Computed values

- CaScO(BO3) in Pnma, orthorhombic: r²SCAN atomic volume 12 A^3/atom [expt.: volume = 11.65 Å³/atom (296 K, diffraction)]
- YIrH6 in P3221, trigonal: r²SCAN B_0 69 GPa
- Mg3WO2(OH)2S2 in P3m1, trigonal: r2SCAN+rVV10 atomic volume 11 A^3/atom
- Fe2Pt2O7 in P-1, triclinic, gap: G0W0, wavelength: 589, thickness: 500: r2SCAN+U computed Kane energy parameter of the lowest vertical band-to-band transition 0.01 eV
- WMoO2(OH)2 in P-1, triclinic: r2SCAN+U calculated density 6.79 g/cm³, energy relative to competing phases 96 meV atom⁻¹
- KBa2SnSbH2(CN2) in P3m1, trigonal: r2SCAN+rVV10 net magnetic moment μ 0.0 μB/atom
- Na9RhSi6O18 in R3c: r2SCAN+rVV10 formation energy from the elements -2.5 eV per atom
- KNaAl2Sb8 in P21/m, monoclinic: r2SCAN's bands fitted to HSE06's (with spin-orbit coupling) input bandgap (HSE06+SOC) 0.66 eV
- ScReB4 in Pbam: r2SCAN, with independent particles thin-film extinction coefficient (k) at λ = 193 nm 1.82, film refractive index at 193 nm 2.08, film thickness required to reach an optical density of 3 at 193 nm 58 nm
- Ta12C7N in P1: r²SCAN formation energy from the elements -0.7 eV per atom
- FeGaRh2O6 in Pmmn, orthorhombic: r2SCAN+U maximum local magnetic moment 3.75 μB, saturation magnetic polarisation J_s 0.00 T, E(lowest non-FM order) − E(FM) -137.7 meV per magnetic atom
- Mg2SnO4 in Pbam, orthorhombic: r²SCAN calculated density 4.95 g/cm³, energy relative to competing phases 43 meV atom⁻¹, cohesive energy 5.05 eV per atom [expt.: Mg2SnO4 (Fd-3m): density = 4.74 g/cm³]